First-principles data

- tantalum tungsten molybdenum sulfide (TaW$_{2}$MoS$_{8}$) (No. 187): GFN1-xTB (tight binding) electronic density of states near the Fermi level (within about 0.4 eV) 0.236 states/eV per atom, Voigt–Reuss–Hill shear modulus 28.81 GPa, aggregate Young's modulus Y (VRH) 74.59 GPa, elastic tensor component C$_{11}$ 176.6 GPa, elastic tensor component C$_{12}$ 43.57 GPa, elastic tensor component C$_{13}$ 13.82 GPa
- cassiterite (O$_{2}$Sn): SevenNet-l3i5 (machine-learned potential) min. optical phonon freq. at Γ (imag. as negative) 112.2 cm⁻¹
- HfS$_{2}$Se$_{2}$Zr, freestanding sheet, under an in-plane biaxial strain of +1%: WC ionization potential (IP) 6.06 eV
- SSeW (No. 187): GGA-PBE calculated minimum direct band gap 1.567 eV; vs measured: SSeW (alloy, P63/mmc): optical gap = 1.77 eV (1 layer, micro-photoluminescence peak)